{"formula": "Au2GaS3", "sg": "Cc", "xc": "DFT-PBEsol", "volume [Å³/atom]": 20.9}
{"formula": "Ba₃ZnP₂O", "sg": "P4/mmm, No. 123", "xc": "SevenNet-l3i5 (machine-learned potential)", "volume [Å³/atom]": 31.2}
{"formula": "wurtzite lithium bromide", "case": "at 4.5 GPa", "xc": "optB88-vdW", "volume [Å³/atom]": 21.8, "experiment": "LiBr (Fm-3m) at ambient pressure: volume 20.81 Å³/atom (diffraction)"}
{"formula": "InAlSb₂ (indium aluminum antimonide)", "sg": "R3m, No. 160", "xc": "PET-OMAD-S (machine-learned potential)", "volume [Å³/atom]": 31.7}
{"formula": "Bi8Te3", "sg": "R-3m", "case": "-2% uniaxial strain along [0001]", "xc": "r²SCAN+D3(BJ)", "volume [Å³/atom]": 34.7}
{"formula": "ScZrFeGe₂ (scandium zirconium iron germanide)", "sg": "C2/m, No. 12", "xc": "DFT-HSE06", "volume [Å³/atom]": 16.7}
{"formula": "In₃GaAl₂As₆ (indium gallium aluminum arsenide)", "sg": "Cm, No. 8", "case": "(001) biaxial strain, ε = +2.4%", "xc": "vdW-DF-cx", "volume [Å³/atom]": 26.3}
{"formula": "Ge₂SnSSe₂", "sg": "Imm2, No. 44", "xc": "PET-OMat-S (machine-learned potential)", "volume [Å³/atom]": 24.4}
{"formula": "Zn2LaAuTe4", "sg": "P2/m", "xc": "DFT-PBEsol", "remark": "doubtful: the cell's symmetry or starting geometry may have kept it from a lower structure", "volume [Å³/atom]": 26.2}
{"formula": "Cu-Sn-Bi compound CuSnBi", "sg": "R3̄m, No. 166", "xc": "DFT-r2SCAN", "volume [Å³/atom]": 24.5}
{"formula": "Kr (krypton)", "sg": "P6₃/mmc, No. 194", "xc": "PBEsol+D3(BJ)", "volume [Å³/atom]": 45.6}
{"formula": "AgCuBi", "sg": "I4/mmm", "xc": "PBEsol+D3(BJ)", "volume [Å³/atom]": 18.6}